DFT-PBE run on ordered Al₀.₅In₀.₅N [P4/mmm] finished: density = 6.387 g/cm3, ⟨dNN⟩ = 2.225 Å, lattice parameter along the a axis = 3.150 Å, c = 4.451 Å, average nearest-neighbor distance at the 6-coordinate Al site = 2.226 Å
DFT (LDA) run on KCoO₂ [Cmme] (remark: doubtful: the gap is so narrow that the bands may be inverted) finished: electron effective mass = 2.87 mₑ
DFT (LDA) run on Li2TaNbO6 [R3] finished: calculated electronic band gap = 3.45 eV
DFT-PBEsol run on ordered Zr₀.₅Ti₀.₅Si [P2₁/m], (100) biaxial strain, ε = -3% finished: electronic density of states near the Fermi level (within about 0.2 eV) = 0.307 states/eV per atom, energy relative to the unstrained structure = 32.75 meV per atom, average in-plane normal stress (+ tensile, − compressive) = -11.04 GPa
PET-OMAD-S (machine-learned potential) run on In₃Ga₂AlP₆ [Cm] finished: average volume per atom = 22.7 A^3/atom
BLYP run on AuAgZn2 [Fm-3m], +1.6% biaxial strain in the (001) plane finished: average volume per atom = 17.5 A^3/atom [lab value: unstrained AuAgZn2 (Fm-3m): volume = 15.60 Å³/atom (diffraction)]
DFT-PBEsol run on HfGeO₄ [I4̄m2] finished: θD from elastic constants = 422.8 K
DFT-r2SCAN run on PbZrO₃ [Amm2], (001) biaxial strain, ε = +1.6% (remark: doubtful) finished: energy relative to the unstrained structure = 5.972 meV per atom
DFT-PBE run on FeNi₃B₃ [Cc], (001) biaxial strain, ε = -0.8% finished: total magnetic moment per atom = 0.17 μB per atom
GFN1-xTB (tight binding) run on V₅CN₄ [I4/m] finished: C44 = 70.38 GPa, νH = 0.308, polycrystalline longitudinal elastic wave velocity vl = 6.656 km/s, shear sound speed (polycrystalline) = 3.507 km/s, θD from elastic constants = 575.1 K
PET-OMat-S (machine-learned potential) run on ScAlPAs [Pmn2₁] finished: average volume per atom = 23.0 A^3/atom
PBE0@PBE run on SrCdF4 [R-3m], at 8 GPa finished: calculated smallest direct gap = 7.772 eV
DFT (LDA) run on InNbP₂I₂ [P2/m] (remark: doubtful) finished: electronic density of states near the Fermi level (within about 0.2 eV) = 0.544 states/eV per atom
DFT-PBEsol run on Ag3Cu2CoSn2 [R3m] finished: electronic density of states near the Fermi level (within about 0.2 eV) = 0.580 states/eV per atom, degree of spin polarisation around EF = -50.20 %, largest local spin magnetic moment μ_spin = 1.311 μ_B
DFT-PBEsol run on Sr₂InNbO₆ [P4/mmm] finished: formation energy per atom = -2.64 eV/atom
HSEsol run on TiGeO₄ [Cmmm] finished: calculated smallest direct gap = 2.838 eV